DFT results

Calculations on SnSi<sub>3</sub>CGe<sub>3</sub> (space group Pm, no. 6) (ε<sub>biax</sub> = +3% in the (001) plane) with optB88-vdW yield a N(E) within ~0.2 eV of E<sub>F</sub> of 0.139 states/eV per atom.

Calculations on wurtzite indium monoantimonide (space group P6<sub>3</sub>mc, no. 186) with PBEsol (remark: without LO-TO splitting) yield a highest phonon wavenumber at q = 0 (without LO–TO splitting) of 177 1/cm. Experimentally, InSb (zincblende, F-43m) has a highest zone-centre phonon of 179.6 cm⁻¹ (300 K, polarized micro-Raman).

With PBEsol, we obtain for In<sub>3</sub>Al<sub>3</sub>PAs<sub>5</sub> (space group Cm, no. 8) (ε = -4.5% along [001], all other strain components zero) a harmonic mean of the directional hole effective masses of 0.162 m0, a strain-induced change in total energy of 19.74 meV atom⁻¹ and a uniaxial tensile stress (negative in compression) of -5.781 GPa.

Calculations on Co4HfZrSi4 (space group C2/m) with rSCAN (remark: doubtful: it includes the strain energy of another functional's geometry) yield an E<sub>form</sub> of -0.7 eV per atom.